AgTlSiP2 (space group C2/m) / r2SCAN / magnetic moment: 0.00 μB per atom
hexagonal CaB2 (space group P6/mmm, #191) / r2SCAN / volume: 12.2 Å³ per atom
Tb4Hf3O12 (space group P-1), (01-4) surface / r2SCAN / surface energy: 1.01 J/m²
trigonal MgBeMn2Ga4Mo3O16 (space group P3m1, #156) / r2SCAN / free path beyond which half of the heat is carried at 300 K by the Boltzmann equation in r2SCAN: 84.9 nm / share of the heat-carrying phonons' scattering that is by four-phonon collisions at 300 K by the Boltzmann equation in r2SCAN: 3.5 %
monoclinic Li5MgZnAs3 (space group Cm, #8) / DD-RSH-CAM with spin-orbit coupling / calculated excess of the least direct gap over the band gap by DD-RSH-CAM: 0.34 eV
tetragonal Ti2Re3Al2 (space group I4/mmm, #139) / r2SCAN / bulk modulus: 214 GPa
tetragonal PtZn2Si (space group I41/amd, #141) / r²SCANh / volume: 25.2 Å³ per atom
Mg3CdSb8 (space group C222), temperature: 600, bands: hse06, carriers: electrons, doping: 19 / phonons at Γ and the response to a field (r²SCAN+rVV10) / static permittivity, as AMSET was given it: 18.8 / polar phonon's effective energy: 15 meV
trigonal Ta7B8S8 (space group P3m1, #156) / r2SCAN / calculated band gap: 0.00 eV
cubic Sc8CO7 (space group Fm-3m, #225), spin-orbit: if heavy / r²SCAN with the coupling to phonons / Sommerfeld coefficient γ in r2SCAN, with any correction for spin-orbit coupling: 21.45 mJ/(mol K²)
Ta3SeS8 (space group P21/m), (201) surface / r²SCAN+rVV10 / surface energy: 0.31 J/m²
triclinic NaC4 (space group P-1, #2) / r²SCAN+rVV10 / magnetic moment: 0.00 μB per atom
rhombohedral RbTlS2 (space group R-3m, #166) / r²SCAN+rVV10 / density: 5.56 g/cm³ / energy above competing phases: 77 meV/atom / cohesive energy: 3.06 eV/atom
rhombohedral Na4Cl (space group R-3m, #166) / r2SCAN / bulk modulus: 10 GPa
rhombohedral Be3Al9C3N7 (space group R3m, #160) / r²SCAN+rVV10 / volume: 9.8 Å³ per atom
tetragonal CaSn4Te5(2 0 1) (space group P4/mmm, #123) / r²SCAN+rVV10 / surface energy: 0.37 J/m²
tetragonal Li3Mg2In3(1 0 0) (space group P-4m2, #115) / r2SCAN / surface energy: 0.48 J/m²
triclinic TlBaLaSi3O9 (space group P-1, #2), temperature: 300 / Boltzmann equation in the hybrid HSE06 / mean lattice thermal conductivity at 300 K by the Boltzmann equation in HSE06: 0.76 W/(m K) / lattice thermal conductivity in its worst direction at 300 K by the Boltzmann equation in HSE06: 0.70 W/(m K) / ratio of the best direction's lattice thermal conductivity to the worst's at 300 K by the Boltzmann equation in HSE06: 1.23 / mean width of the phonons, as a share of their frequency, in HSE06 at 300 K: 4.0 % / share of the lattice thermal conductivity that is tunnelling between modes at 300 K by the Boltzmann equation in HSE06: 36.81 %
rhombohedral Cd4SeS3 (space group R3m, #160) / r²SCAN+rVV10 / formation energy: -0.76 eV per atom
monoclinic Au5Si3 (space group C2/m, #12) / r2SCAN / spin polarisation of the current, negative for the minority spin: 0.00 % / lowest plasma frequency of any direction: 2.84 eV / highest plasma frequency of any direction: 4.19 eV / resistivity times mean free path: 25.1 10⁻¹⁶ Ω m² / resistivity times mean free path, along the best axis: 18.6 10⁻¹⁶ Ω m² / resistivity times mean free path, along the worst axis: 34.8 10⁻¹⁶ Ω m²
double perovskite Ba2InTaO6 / r2SCAN / magnetic moment: 0.00 μB per atom
KCoO2 (space group Pbca) / r²SCAN+U+rVV10 / volume: 14.7 Å³ per atom; vs experiment: KCoO2 (P4/nmm): volume 14.36 Å³/atom (diffraction)
monoclinic Cu4Si2SeS5 (space group Cm, #8) / Meep, on r²SCAN with the gap of HSE06 / wire-grid extinction ratio at 248 nm: 55.4 dB / wire-grid transmittance at 248 nm: 40 %
wurtzite AlSb (space group P63mc, #186) / HSE06 / calculated least direct gap: 1.65 eV; vs experiment: AlSb (F-43m): smallest direct gap 2.22 eV (300 K)